PbSnSeTe [R3m], (11-20) surface, 8.8 Å film by HSE06@PBE => ionization energy 4.80 eV
BiInSe3 [C2/m], two-dimensional (2D) nanosheet, number of layers: 2 by LDA => ionization energy 5.70 eV
Al6As2P3Sb [C2], (100) facet, film thickness 18.0 Å by LAK => ionization energy 5.58 eV
O3ScY [P3m1], (11-20) facet, film thickness 3.5 Å by PBEsol => ionization energy 5.07 eV
GeSi5 [Imm2], (010) facet, H-passivated thin film, t = 11.6 Å by PBE => ionization energy 4.58 eV
3C-CSi [F-43m], (110) facet, H-passivated thin film, t = 6.2 Å by PBEsol => ionization energy 5.15 eV
BiITe [P3m1], two-dimensional (2D) nanosheet, 1L by r2SCAN+D3(BJ) (remark: doubtful) => ionization energy 5.81 eV
InGa5Se3Te2S, sheet by HSE06@PBE (remark: doubtful) => ionization energy 5.92 eV
GaS [R-3m], two-dimensional (2D) nanosheet, 1L by PBE+D3(BJ) => ionization energy 6.24 eV; vs experiment: GaS (P63/mmc): ionisation energy = 6.5 eV (ultraviolet photoemission in ultrahigh vacuum)
LiPZn, (110) thin film, around 8 angstroms thick, outermost lithium swapped out for silver by r2SCAN => ionization energy 4.51 eV
Si2Sn [I41/amd], (101) facet, H-passivated thin film, t = 12.0 Å by AM05 => ionization energy 4.19 eV
ClNa, (001) thin film, around 14 angstroms thick, outermost sodium swapped out for potassium by PBEsol => ionization energy 5.57 eV
O5Ta2 [Cmmm], (010) facet, film thickness 6.6 Å by PBE => ionization energy 5.61 eV
GaN, (001) thin film, roughly 8 angstroms thick by r2SCAN => ionization energy 4.86 eV
Sb2Se2Te [R3m], sheet, 3 layers by PBE+D3(BJ) (remark: doubtful) => ionization energy 4.30 eV
wurtzite CdSe [P63mc], (10-10) surface, 11.2 Å film by PBE => ionization energy 5.65 eV; vs experiment: CdSe (wurtzite, P63mc): ionisation energy = 6.5 eV